{"compound": "Na3GaP2O8", "space_group": "C2/m", "system": "constrained to the Na3InP2O8 lattice", "method": "mTASK", "computed band gap E_g [eV]": 6.02}
{"compound": "TiVGe2Si2", "space_group": "F222", "system": "on the lattice of TiNbGe2Si2", "method": "DFT (PBEsol)", "λ": 0.243, "electron MFP at room temperature [nm]": 10.59}
{"compound": "ZnTiN2", "space_group": "I-42d", "system": "(001)-plane biaxial strain: +4.5%", "method": "SG4", "strain energy per atom [meV/atom]": 20.85, "avg. in-plane stress (+ = tension) [GPa]": 6.145}
{"compound": "GaAsO4", "space_group": "C2221", "method": "DFT (PBEsol)", "remark": "without LO-TO splitting", "highest Γ-point phonon frequency [cm^-1]": 922}
{"compound": "wurtzite InSb", "space_group": "P63mc", "experimental value": "InSb (F-43m): band gap 0.16 eV", "method": "HSEsol", "computed lowest direct bandgap [eV]": 0.164}
{"compound": "Ra2AuInO4", "space_group": "P4/mmm", "system": "(110)-plane biaxial strain: +1.5%", "method": "HSE06 hybrid DFT", "remark": "without LO-TO splitting", "highest Γ-point phonon frequency [cm^-1]": 610}
{"compound": "ZrS2", "space_group": "R-3m", "method": "DFT-LDA", "volume [Å³ per atom]": 21.3}
{"compound": "Ba2SrPbTeS3", "space_group": "Pm", "method": "PET-MAD-S 1.6 (machine-learned potential)", "G_Hill [GPa]": 22.47, "Hill-averaged Young's modulus [GPa]": 56.76, "maximum zone-centre vibrational frequency of the computational cell [cm^-1]": 217.2, "alloy formation enthalpy from the P2/m parent compounds Ba2SrPbTe4 and Ba2SrPbS4 [meV/atom]": 29.97, "Poisson's ratio ν_H in the Hill approximation": 0.263, "longitudinal sound velocity v_l (polycrystalline) [km/s]": 3.711}
{"compound": "YTaO4", "space_group": "I-4m2", "system": "constrained to the ScTaO4 lattice", "method": "HSE06 hybrid DFT", "average nearest-neighbour interatomic distance [Å]": 1.956, "⟨d_NN⟩ (Y site, 6-fold coordination) [Å]": 2.160}
{"compound": "YLu3Zr2P6", "space_group": "Amm2", "method": "r2SCAN meta-GGA", "mean interatomic distance between lutetium and its 6 nearest neighbouring atoms [Å]": 2.733}
{"compound": "HfRhCuAl", "space_group": "F-43m", "method": "r2SCAN meta-GGA", "ρ(300 K) [μΩ cm]": 43.7}
{"compound": "MgYLu2O", "space_group": "P4/mmm", "method": "DFT (PBEsol)", "incompressibility [GPa]": 79}
{"compound": "CaAl4O7", "space_group": "C2/c", "experimental value": "formation enthalpy -4004 kJ/mol (298 K)", "method": "r2SCAN+D3(BJ)-ATM", "remark": "doubtful: it includes the strain energy of another functional's geometry", "formation energy per atom [eV atom⁻¹]": -3.34}
{"compound": "cubic AlP", "system": "(111)-plane biaxial strain: -1.5%", "experimental value": "unstrained AlP (zincblende, F-43m): smallest direct gap 3.63 eV (at zone centre, extrapolated to 0 K)", "method": "GLLB-SC", "computed lowest direct bandgap [eV]": 4.651}
{"compound": "Pd3InSnBi", "space_group": "R3", "method": "HSE06 hybrid DFT", "density of electronic states g(E) within roughly 0.2 eV on either side of the Fermi level [states/eV per atom]": 0.335}
{"compound": "Cd2Gd2NiPtGe4", "space_group": "C222", "method": "PBEsol+SOC", "magnetic moment [Bohr magnetons per atom]": 1.38}
{"compound": "TiRu2Si", "space_group": "Fm-3m", "method": "r2SCAN meta-GGA", "G_Hill [GPa]": 148.1, "Hill-averaged Young's modulus [GPa]": 374.8, "elastic stiffness c11 [GPa]": 499.2, "elastic stiffness c12 [GPa]": 150.5, "elastic stiffness c44 [GPa]": 132.7, "Poisson's ratio ν_H in the Hill approximation": 0.266}
{"compound": "4H-SiC", "system": "+4.5% [0001]/[1-100] shear strain", "method": "r2SCAN meta-GGA", "strain energy per atom [meV/atom]": 11.21, "shearing stress (τ) [GPa]": 7.704}
{"compound": "ScZrZn", "space_group": "P4/nmm", "method": "HISS", "volume [Å³ per atom]": 20.9}
{"compound": "Rb2PI5", "space_group": "I4mm", "method": "r2SCAN meta-GGA", "remark": "without LO-TO splitting", "highest Γ-point phonon frequency [cm^-1]": 331}
{"compound": "CaLaS2", "space_group": "P4/mmm", "method": "LAK", "volume [Å³ per atom]": 25.2}
{"compound": "Hf5C2Ge2Sn", "space_group": "R3m", "method": "PET-MAD-S 1.6 (machine-learned potential)", "volume [Å³ per atom]": 20.5}
{"compound": "Sn2F3Cl", "space_group": "Cmcm", "method": "DFT (PBEsol)", "remark": "doubtful: two programs disagree under PBEsol", "harmonic average of the effective mass of holes over crystal directions [m_0]": 1.060}
{"compound": "EuMg6In2", "space_group": "P4/mmm", "method": "r2SCAN meta-GGA", "volume [Å³ per atom]": 25.0}